Calculated properties

Within DFT (r2SCAN), Y5Ru3 (P4/mmm) is found to have a formation energy of -0.33 eV/atom. The (101) surface of tetragonal Cs2Ni(CN)4 (I4/mcm, tetragonal) (no spin) was studied in DFT (r2SCAN), where its surface energy per unit area equals 0.15 J/m². tetragonal Mg6Zn5Ga2Sb2O18F2 (I-4, tetragonal) (ion: Mn2+) was studied in a hybrid's calculation of manganese's light (HSE06 ΔSCF on r2SCAN+U's structure, scaled to measurement), where its Eem(Mn²⁺) equals 2.54 eV. Within DFT (r2SCAN), cubic NiPt (Fd-3m, cubic) is found to have a largest atomic magnetic moment of 0.91 Bohr magnetons, a saturation magnetic polarisation Js of 0.47 T, an absolute spin polarisation at the Fermi level of 58 % and a lowest energy among non-FM spin configurations, referenced to FM of 63 meV per magnetic atom. Experiment gives Ni0.5Pt0.5 (alloy, Fm-3m) an ordered moment of 0.28 μB (for Ni, magnetic diffuse neutron scattering) and a saturation moment per atom of 0.22 μB (average moment per atom). Within hybrid DFT (HSE06), monoclinic SnSe5 (C2/m, monoclinic) is found to have a calculated band gap of 0.78 eV. triclinic Sr23ThPoTe7O48 (P-1, triclinic) was studied in r2SCANh, where its mean atomic volume equals 15.0 Å3/atom. Within hybrid DFT (HSE06), orthorhombic SrCdGeS4 (Ama2, orthorhombic) is found to have a calculated band gap of 3.35 eV. Measurements on SrCdGeS4 (Ama2) find a band gap of 2.6 eV (orthorhombic). Within r2SCAN+rVV10, the (0001) surface of Si10C10F (P-3m1) is found to have a semilocal IP of 8.28 eV and an electron affinity at the semilocal level of 6.65 eV. Within hybrid DFT (HSE06), trigonal CaCu2Se2 (P-3m1, trigonal) is found to have a calculated band gap of 1.88 eV. monoclinic Ca2BiBr (C2/c, monoclinic) was studied in DFT (r2SCAN), where its mass per unit volume equals 4.68 g/cc, its energy relative to competing phases equals 45 meV/atom and its energy of cohesion equals 3.46 eV/atom. Within DFT (r2SCAN), monoclinic Sc6GeC2Se3 (C2/m, monoclinic) is found to have a formation energy of -1.34 eV/atom. Within DFT (r2SCAN), monoclinic Tl2NbV5O16 (P2_1/m, monoclinic) is found to have a mass per unit volume of 4.80 g/cc, an energy relative to competing phases of 30 meV/atom and an energy of cohesion of 5.69 eV/atom. Within DFT (r2SCAN), Cu3Cd2Zn2Al3Te8Se2 (P1) is found to have a formation energy of -0.52 eV/atom. Hf3WC4 (Cmmm) was studied in DFT (r2SCAN), where its shear modulus μ equals 212 GPa and its Young's modulus of elasticity equals 507 GPa. A neutral vacancy on the selenium sublattice (V_Se) in tetragonal Ra3Ge4Se (I4/mcm, tetragonal) (Se-rich) was studied in DFT (r2SCAN), where its E_form equals 4.66 eV. monoclinic ordered NiGe0.5Si0.5 (P2_1/m, monoclinic) (slab: large) was studied in DFT (r2SCAN) (remark: −1.04 eV on another face), where its energy of chlorine adsorption with the regularized-restored SCAN (r²SCAN) functional equals -1.55 eV.